{"formula": "YAlBr6", "sg": "P-1, no. 2", "xc": "an estimate of Ce³⁺'s light (r²SCAN+U ΔSCF and a learned potential's force constants)", "predicted Stokes shift ΔS of the Ce³⁺ activator [eV]": 0.09, "estimated FWHM of each of the two Ce³⁺ emission bands at room temperature [meV]": 113}
{"formula": "Rb2GdScO4", "sg": "P-31m", "xc": "an estimate of Ce³⁺'s light (r²SCAN+U ΔSCF and a learned potential's force constants)", "predicted Stokes shift ΔS of the Ce³⁺ activator [eV]": 0.28, "estimated FWHM of each of the two Ce³⁺ emission bands at room temperature [meV]": 232}